Simulation summary

cubic BAs (F4̄3m, No. 216), -1.2% (001) biaxial strain by GFN1-xTB (tight binding) -> conduction-band effective mass 0.35 m₀
BeZn₂S₃ (P3m1, No. 156) by GLLB-SC -> conduction-band effective mass 0.25 m₀
Al6PN5 (P31m) by PBE -> conduction-band effective mass 0.28 m₀
antifluorite Na₂Se (Fm3̄m, No. 225) by r2SCAN -> conduction-band effective mass 0.26 m₀
Li₂Se (Fm3̄m, No. 225), fixed Li₂S cell by PBE -> conduction-band effective mass 0.35 m₀
InAl₂PAs₂ (P3m1, No. 156), fixed GaAl₂PAs₂ cell by PBEsol -> conduction-band effective mass 0.32 m₀
InAlSb₂ (P4̄m2, No. 115) by PBEsol -> conduction-band effective mass 0.04 m₀
rock-salt AgCl (Fm-3m) by PBEsol -> conduction-band effective mass 0.25 m₀; vs experiment: electron mass = 0.302 m_e